r2SCAN meta-GGA run on MnFeAlSn (I-4m2, #119) finished: average volume per atom = 15.2 A^3/atom
DFT (PBE) run on MgAu4 (I4/m) finished: bulk modulus K = 119 GPa
HSE06 hybrid DFT run on LaBS3 (Pna2_1, #33) finished: average volume per atom = 21.1 A^3/atom
DFT (PBE) run on CrVF5 (C2/c, #15) finished: mass per unit volume = 3.27 g/cm³, decomposition energy ΔE_d (compound minus competing phases) = 69 meV per atom, E_coh = 4.77 eV/atom, D(E_F) = 0.81 per eV per atom
r2SCAN+rVV10 run on CaTaO2N (Pna2_1, #33) finished: net magnetic moment μ = 0.00 μ_B/atom
r2SCAN meta-GGA run on KLaTc2O6 (Fm-3m, #225) finished: net magnetic moment μ = 0.00 μ_B/atom
r2SCAN meta-GGA run on BaCdAs (Cmcm, #63) finished: mass per unit volume = 5.41 g/cm³, E_coh = 2.74 eV/atom, D(E_F) = 0.571 per eV per atom
r2SCAN meta-GGA run on Ti5Sn3C (P6_3/mcm, #193) finished: average volume per atom = 17.0 A^3/atom
r2SCAN meta-GGA run on PtPb2 (Pnnm) finished: shear modulus μ = 18 GPa, modulus of elasticity in tension = 48 GPa
r2SCAN+U run on LiCo2CrO4 (P-1, #2) finished: net magnetic moment μ = 1.12 μ_B/atom
r2SCAN+U+rVV10 run on CrO(OH) (P2_12_12_1, #19) finished: average volume per atom = 7.7 A^3/atom [experiment: CrO(OH) (Pmn21): volume 7.82 Å³/atom (diffraction)]
r2SCAN meta-GGA run on KZn2I5 (C2) finished: net magnetic moment μ = 0.00 μ_B/atom